Computed values

Sn2Te3 in R-3m, no. 166, (0001)-plane biaxial strain: +3% by rVV10 -> a 4.485 Å, unit-cell parameter c 58.67 Å, volumetric mass density 6.048 g/cm³, mean nearest-neighbor separation 3.070 Å, minimum first-shell distance around Sn 3.030 Å, first-shell Sn bond distance (max.) 3.417 Å
wadsleyite (Mg2SiO4) in Imma by HSE06 -> a 5.697 Å, unit cell dimension b 11.43 Å, unit-cell parameter c 8.251 Å, volumetric mass density 3.479 g/cm³, mean nearest-neighbor separation 1.779 Å [measured: a = 5.698, b = 11.438, c = 8.257 Å (diffraction, on the paper's own axes), density 3.474 g/cm³ (β, 300 K)]